Simulation summary

| formula | space group | case | functional | remark | maximum zone-center phonon frequency (no LO-TO splitting) [1/cm] | expt. |
|---|---|---|---|---|---|---|
| HfNb2MoO6 | R3 | - | PBEsol | without LO-TO splitting | 616 | - |
| trigonal RuRh₂Ag | P3m1 | - | PBEsol | without LO-TO splitting | 260 | - |
| Co2Zn2Ge | P-3m1 | -0.8% uniaxial strain along [11-20] | MACE-MPA-0 (machine-learned potential) | without LO-TO splitting | 266 | - |
| 3R-NbS₂ | - | (0001) in-plane biaxial strain of +1% | r2SCAN+D3(BJ) | without LO-TO splitting | 389 | unstrained NbS2 (3-layer polytype, R3m): highest zone-centre phonon 450 cm⁻¹ (Raman spectroscopy) |
| trigonal Ga₄P₂AsSb | P3m1 | ε_[11̄00] = +2%, uniaxial | GFN1-xTB (tight binding) | without LO-TO splitting | 329 | - |
| rhombohedral La₂Ge₂Te | R3̄m | - | HSE06 | without LO-TO splitting | 166 | - |
| monoclinic HgNO₂ | P2₁/c | at 6 GPa | r2SCAN+D3(BJ) | without LO-TO splitting | 1464 | - |
| orthorhombic ordered Sn₀.₅Si₀.₅O₂ | Cmmm | ε_[001] = +2%, uniaxial | r²SCAN | without LO-TO splitting | 854 | - |